crystal, space group, case, functional, remark, result, lab value
rhombohedral InGaN2, R-3m, P = 3 GPa, GFN1-xTB (tight binding), -, cell volume per atom 12.3 Å³/atom, -
cubic Co2AlSi, Fm-3m, -, HSE06, -, wavenumber of the lowest-lying optical phonon at the Brillouin zone centre (negative if imaginary) 257.3 cm^-1, -
trigonal BaAu2Te2, P-3m1, -, r2SCAN+D3(BJ), -, ΔE_f -0.79 eV/atom, -
monoclinic bismuth tetratitanate (Bi2Ti4O11), C2/m, -, r2SCAN, -, cell volume per atom 12.2 Å³/atom, volume = 12.24 Å³/atom (diffraction)
2H-aluminium nitride, -, under +4.5% shear between [1-100] and [11-20], TASK, -, computed lowest direct bandgap 5.971 eV, "unstrained AlN (adamantine, P63mc): band gap = 6.2 eV (300 K)"
tetragonal ZrSn2GeO8, I-4, -, SG4, -, wavenumber of the lowest-lying optical phonon at the Brillouin zone centre (negative if imaginary) 53.61 cm^-1, -
orthorhombic molybdenum diphosphide (MoP2), Cmc2_1, +2% biaxial (100) strain at constant perpendicular cell length, r2SCAN, -, avg. NN distance r_NN 2.294 Å; shortest Mo nearest-neighbour distance 2.503 Å; longest center-to-vertex distance in the Mo coordination polyhedron 2.574 Å, -
monoclinic tungsten diphosphide, -, ε_biax = -1.5% in the (100) plane, PET-OMat-S (machine-learned potential), without LO-TO splitting, ω_max(Γ) 459 cm^-1, "unstrained WP2 (C2/m): highest zone-centre phonon = 508 cm⁻¹ (single crystal, Raman scattering)"